Computed values

- Sc2SiSe (R-3m): AM05 atomic volume 20 Å³ per atom
- MgAlGaSnAs4 (I-4): DFT-HSE06 atomic volume 25 Å³ per atom
- As2Se3 (P-3m1), pressure: 2 GPa: PBEsol+D3 atomic volume 22 Å³ per atom; vs lab value: As2Se3 (P21/c) at ambient pressure: volume = 25.93 Å³/atom (diffraction)
- WMoO6 (R3m), pressure: 6 GPa: DFT-PBEsol atomic volume 13 Å³ per atom
- CsCl (P63/mmc): DFT-r2SCAN atomic volume 43 Å³ per atom; vs lab value: CsCl (Pm-3m): volume = 35.04 Å³/atom (diffraction)
- Cs4AuCl3 (Pm-3m): BEEF-vdW atomic volume 48 Å³ per atom
- 2H-SnS2: r2SCAN+D3(BJ) atomic volume 23 Å³ per atom
- PoCl (C2/m): DFT (LDA) (remark: doubtful: it relaxed to a cell whose proportions differ from the given one's by over 8%) atomic volume 28 Å³ per atom